Calculated properties

Compound, Space group, Functional, Remark, Volume [Å³/atom], experiment
nantokite (cuprous chloride), -, DFT-PBE, -, 20.6, volume 19.90 Å³/atom (diffraction)
TaWN2, Imm2, DFT-PBEsol, -, 10.4, -
TiAl3-type TaPd3, -, DFT-PBE, -, 15.5, volume 15.01 Å³/atom (diffraction)
ordered PbTe0.5S0.5, P4/mmm, DFT-PBE, -, 32.0, -
wurtzite zinc telluride, -, DFT-PBEsol, -, 27.7, volume 27.59 Å³/atom (diffraction)
niobium(IV) bromide, C2/m, vdW-DF-cx, -, 27.1, "volume 28.93 Å³/atom (298 K, diffraction)"
ordered SnSe1.75S0.25, P3m1, PET-OMAD-S+D3(BJ) (machine-learned potential), doubtful: it relaxed to a cell whose proportions differ from the given one's by over 8%, 23.1, -
GaBAl2As2Sb2, Cm, DFT-PBEsol, -, 22.9, -
L12 Fe3Ge, -, MACE-MPA-0 (machine-learned potential), -, 12.2, Fe3Ge (P63/mmc): volume 12.21 Å³/atom (diffraction)
FeNiB2, Amm2, DFT (LDA), -, 7.5, -
BiSbSe3, R3m, MACE-MPA-0+D3(BJ) (machine-learned potential), -, 27.3, -
MgH2WO5, P-1, DFT-PBEsol, -, 11.9, -
HfWN2, P-6, DFT-PBEsol, -, 11.4, -
MgCd4HgSe3S3, Cm, DFT-r2SCAN, -, 26.8, -
HfZrTi2Si8, Cm, DFT-PBEsol, -, 15.0, -
gallium(III) antimonide, -, PBE+D3, -, 29.9, -
CoIrPt4Ni2Si8, Cm, DFT-PBE, -, 14.1, -
ordered In0.25Sc0.75N, Pmm2, PET-MAD-S 1.6 (machine-learned potential), -, 13.7, -
MgTiNi2Bi2, R3m, DFT-PBEsol, -, 18.7, -
indium monoiodide, Cmcm, rev-vdW-DF2, -, 37.0, volume 37.35 Å³/atom (diffraction)
MnP-type palladium monogermanide, Pnma, PET-OMAD-S (machine-learned potential), -, 15.8, volume 15.75 Å³/atom (diffraction)
Ni5PtSi3, Amm2, MACE-MPA-0 (machine-learned potential), doubtful: it relaxed to a cell whose proportions differ from the given one's by over 8%, 12.0, -
Al4P3N, P-43m, DFT-PBE, -, 17.9, -
Hf2N2O, C2/c, DFT-r2SCAN, -, 12.4, -
ScInAlBP4, Cm, DFT-PBEsol, -, 18.1, -
RhPt, R-3m, PET-OMAD-S (machine-learned potential), -, 14.2, -
ordered Mg0.5Zn0.5O, P-4m2, DFT-PBE, -, 12.3, -
Ge3C, P3m1, DFT (LDA), -, 16.6, -
CuPt, P4/mmm, MACE-MPA-0 (machine-learned potential), -, 13.8, -
rock-salt cadmium(II) oxide, -, r2SCAN+rVV10, -, 12.9, volume 12.95 Å³/atom (diffraction)
Si2CGe, R3m, DFT (LDA), -, 14.4, -
niobia, Pmmn, SevenNet-0 (machine-learned potential), -, 14.7, Nb2O5 (C2/c): volume 11.91 Å³/atom (diffraction)